Sn8STe7 [Pmmm] / revPBE / theoretical band gap: 0.00 eV
tetragonal Sr$_2$TiNbO$_6$ [No. 87], -3% biaxial strain in the (001) plane / AM05 / density of states within about 0.2 eV of the Fermi level: 0.209 states/eV per atom / energy relative to the unstrained cell: 24.00 meV/atom / mean in-plane stress, positive in tension: -10.45 GPa
GeSi8C3 [Cm] / LAK / theoretical band gap: 0.00 eV
Fe2PBr [R-3m], at 3 GPa / DFT-PBEsol / lattice constant a: 3.390 Å / lattice constant c: 16.98 Å / density: 6.563 g/cm³ / mean distance to the nearest neighbour: 2.305 Å / shortest distance from Br to its first shell of neighbours: 2.736 Å / longest distance from Br to its first shell of neighbours: 2.736 Å
CsCl-type RuSi [Pm-3m], +3% biaxial strain in the (110) plane, other dimensions held / DFT-PBEsol / lowest optical phonon at the zone centre (negative if imaginary): 151.2 cm⁻¹
monoclinic ordered NiGe$_{0.125}$Si$_{0.875}$ [No. 6], -3% biaxial strain in the (100) plane / DFT-r2SCAN / lattice constant a: 5.328 Å / lattice constant b: 3.228 Å / lattice constant c: 10.88 Å / density: 6.556 g/cm³ / mean distance to the nearest neighbour: 2.267 Å / shortest distance from Ni to its first shell of neighbours: 2.251 Å
ordered BiBr$_{0.5}$I$_{0.5}$Cl$_2$, nanosheet, +1% biaxial strain in its plane / HSE06@PBE / theoretical band gap: 3.85 eV
Cu3Zn2S5 [I4/mmm] / DFT-PBEsol / theoretical band gap: 0.00 eV
monoclinic CaTlAlN$_2$ [No. 8] / DFT-PBEsol / mean distance from the Al site to its 3 nearest neighbours: 1.989 Å
monoclinic TiMoTe$_4$ [No. 11] / PBE+D3(BJ) / lattice constant a: 6.351 Å / lattice constant b: 3.531 Å / lattice constant c: 13.45 Å / density: 7.270 g/cm³ / mean distance to the nearest neighbour: 2.728 Å / β of the conventional cell: 97.88 °
4H-SiC [No. 186], at 3 GPa / DFT-PBEsol / lowest optical phonon at the zone centre (negative if imaginary): 188.6 cm⁻¹ / mean electronic relative permittivity: 7.122 [lab value: SiC (4-layer polytype, P63mc) at ambient pressure: electronic permittivity 6.78 (along c, fit to measured refractive indices)]
orthorhombic ordered Ti$_{0.5}$Hf$_{0.5}$ [No. 25], on the lattice of TiNb / DFT-r2SCAN / density of states within about 0.2 eV of the Fermi level: 0.889 states/eV per atom
orthorhombic Ti$_3$VO$_8$ [No. 21], -2% uniaxial strain along [100] / PET-OMat-S (machine-learned potential) / volume: 11.6 Å³ per atom
orthorhombic HFeSe$_2$ [No. 58], +2.4% biaxial strain in the (001) plane / DFT-PBEsol / density of states within about 0.2 eV of the Fermi level: 0.530 states/eV per atom / spin polarisation near the Fermi level: -7.92 % / largest spin moment on one atom: 0.791 μB / energy relative to the unstrained cell: 9.786 meV/atom / mean in-plane stress, positive in tension: 4.460 GPa
monoclinic PdNi$_7$Si$_8$ [No. 8] / GFN1-xTB (tight binding) (remark: doubtful: it relaxed to a cell whose proportions differ from the given one's by over 8%) / lowest optical phonon at the zone centre (negative if imaginary): 68.97 cm⁻¹
Pb3Ti2SnO9 [P4mm], +1.5% biaxial strain in the (001) plane, other dimensions held / DFT-HSE06 / theoretical band gap: 2.93 eV
orthorhombic ZrGeO$_4$ [No. 65] / DFT-PBEsol / hole mass (harmonic mean over directions): 1.697 m_e
tetragonal BaCu$_2$S$_2$ [No. 139] / GW (G₀W₀@PBE) / theoretical band gap: 0.80 eV [lab value: BaCu2S2 (α, Pnma): band gap 2.3 eV]
trigonal Ru$_2$Co [No. 164] / DFT-PBEsol / density: 11.60 g/cm³ / mean distance to the nearest neighbour: 2.521 Å / lattice constant a: 2.650 Å / lattice constant c: 12.29 Å / mean distance from the Co site to its 12 nearest neighbours: 2.561 Å
tetragonal rutile VO$_2$ / DFT-PBEsol / lowest optical phonon at the zone centre (negative if imaginary): -245.2 cm⁻¹
orthorhombic ordered SnS$_{0.25}$Se$_{0.375}$Te$_{0.375}$ [No. 25] / DFT-PBE / formation energy: -0.34 eV per atom
orthorhombic Fe$_3$Ni$_2$ [No. 69], -0.5% biaxial strain in the (001) plane / rSCAN / net magnetic moment: 1.86 μB per atom [lab value: unstrained Fe0.6Ni0.4 (alloy, Fm-3m): saturation moment per atom 1.8 μB (experimental value quoted from Swartzendruber et al.)]
orthorhombic Re$_2$MoO$_9$ [No. 65] / r2SCAN+rVV10 (remark: doubtful) / density of states within about 0.4 eV of the Fermi level: 0.288 states/eV per atom
trigonal RhAuSn$_2$ [No. 164] / DFT-PBE / density: 10.48 g/cm³ / mean distance to the nearest neighbour: 2.737 Å / lattice constant a: 4.206 Å / lattice constant c: 5.560 Å / mean distance from the Rh site to its 8 nearest neighbours: 2.737 Å
orthorhombic ScZrCo$_2$In [No. 65], at 5 GPa / DFT-PBE / theoretical band gap: 0.00 eV
monoclinic ordered GeS$_{0.25}$Se$_{0.625}$Te$_{0.125}$ [No. 6] / HSE06@PBE / theoretical band gap: 1.05 eV
GaAl3N4 [P-43m] / DFT (LDA) / hole mass (harmonic mean over directions): 0.637 m_e
hexagonal SiO$_2$ [No. 179], +0.75% uniaxial strain along [0001] / DFT-PBEsol / lowest optical phonon at the zone centre (negative if imaginary): -47.59 cm⁻¹ / mean electronic relative permittivity: 2.006 / long-wavelength refractive index (mean over directions): 1.416 / birefringence (extraordinary less ordinary index): 0.008 [lab value: unstrained SiO2 (amorphous): electronic permittivity 2.25; unstrained SiO2 (quartz (amethyst), P3121): size of the birefringence 0.009 (single crystal); unstrained SiO2 (quartz, P3121): refractive index 1.552 (single crystal, at 515 nm)]
orthorhombic ordered In$_{0.75}$Ga$_{0.25}$ [No. 65], at 2 GPa / DFT (LDA) (remark: without LO-TO splitting) / highest zone-center phonon frequency: 138 cm⁻¹
cubic ScS [No. 225], on the lattice of LaS / DFT-r2SCAN / density of states within about 0.2 eV of the Fermi level: 0.952 states/eV per atom / mean Fermi velocity: 4.465 10⁵ m/s / shear modulus (Hill average): 11.51 GPa / Young's modulus (Hill average): 24.55 GPa / elastic constant C11: 14.49 GPa / elastic constant C12: 6.93 GPa
trigonal ordered SnS$_{0.5}$Se$_{1.5}$ [No. 164], +2% uniaxial strain along [1-100], other dimensions held / MACE-MPA-0+D3(BJ) (machine-learned potential) / energy relative to the unstrained cell: 2.917 meV/atom / uniaxial stress, positive in tension: 1.839 GPa
MoS$_2$, nanosheet, +1.5% uniaxial strain along a shortest lattice vector / PW91 / lowest optical phonon at the zone centre (negative if imaginary): 271.7 cm⁻¹